* Zn7CaO8 (P3m1, trigonal), +0.75% (10-10) biaxial strain: SevenNet-l3i5 (machine-learned potential) volume 13.1 Å³ per atom
* InNi3 (P63/mmc, hexagonal), +4.5% (11-20) biaxial strain: DFT-r2SCAN volume 13.4 Å³ per atom
* WMo3 (Pm-3n, cubic): DFT-r2SCAN volume 16.0 Å³ per atom
* rhombohedral lanthanum orthoferrite, -3% uniaxial deformation along [0001]: r2SCAN+rVV10 volume 11.8 Å³ per atom [measured: unstrained LaFeO3 (Pnma): volume 12.11 Å³/atom (diffraction)]
* NbMoRhAl5 (Pmm2): MACE-MPA-0 (machine-learned potential) volume 15.1 Å³ per atom
* MoGeSi (I4mm, tetragonal): DFT (LDA) volume 13.8 Å³ per atom
* CuGaSeTe (I212121): DFT (LDA) volume 23.4 Å³ per atom
* RhPt (Pmmn): PET-OMAD-S (machine-learned potential) volume 14.2 Å³ per atom